Task: estimate the HSE06 result for the gallium aluminum arsenide GaAl5As6 (P-4m2).
Answer: calculated VBM–CBM gap 2.10 eV

Task: estimate the PBEsol result for TaNb2Pd3 (P4/mmm).
Answer: calculated VBM–CBM gap 0.00 eV

Task: estimate the LDA result for Ga2SeSTe (Cc).
Answer: calculated VBM–CBM gap 1.61 eV

Task: estimate the HSE06 result for Zr2Ti2GeSi (P4mm) (-1% biaxial strain in the (001) plane).
Answer: calculated VBM–CBM gap 0.00 eV

Q: What does r2SCAN give for AgCuAsO4 (I-4)?
A: The calculated VBM–CBM gap is 0.53 eV.

Task: estimate the HSE06 result for MgZn3S2Se2 (R3m).
Answer: calculated VBM–CBM gap 2.64 eV

Task: estimate the r2SCAN result for MnCoIrSn intermetallic (Pmmm) (remark: doubtful: it relaxed to a cell whose proportions differ from the given one's by over 8%).
Answer: calculated VBM–CBM gap 0.00 eV

Task: estimate the PBEsol result for the magnesium tin selenide Mg3SnSe4 (P4/mmm) (on the lattice of Mg3SnS4).
Answer: calculated VBM–CBM gap 0.00 eV

Task: estimate the LDA result for Ba6HfO8 (Fm-3m).
Answer: calculated VBM–CBM gap 2.32 eV

Q: What does r2SCAN give for the silver indium chloride AgInCl4 (I-4) (at 1.5 GPa)?
A: The calculated VBM–CBM gap is 2.82 eV.

Task: estimate the HSE06+D3 result for the aluminum telluride Al2Te5 (Cmc21).
Answer: calculated VBM–CBM gap 1.62 eV

Q: What does PBEsol give for GePb5C2 (Pmm2)?
A: The calculated VBM–CBM gap is 0.00 eV.

Task: estimate the HSE06 result for ZnO2 (zinc dioxide) (Pa-3) (+1% biaxial strain in the (110) plane).
Answer: calculated VBM–CBM gap 4.38 eV
In experiments on ZnO2 (Pa-3), the band gap is 4.6 eV (nanostructure, optical absorption).

Task: estimate the HSE06 result for Ti2C (Cmcm) (on the lattice of Ti2O).
Answer: calculated VBM–CBM gap 0.00 eV

Task: estimate the HSE03 result for Mg5S4Se (R3m).
Answer: calculated VBM–CBM gap 3.52 eV

Task: estimate the rSCAN result for SrZrPd2 intermetallic (P4/mmm) (-1.5% biaxial strain in the (001) plane, other dimensions held).
Answer: calculated VBM–CBM gap 0.00 eV